{"compound": "cubic Rb2S", "system": "at 8 GPa", "method": "DFT-r2SCAN", "volume [A^3/atom]": 30, "measured": "Rb2S (Fm-3m) at ambient pressure: volume = 37.31 Å³/atom (diffraction)"}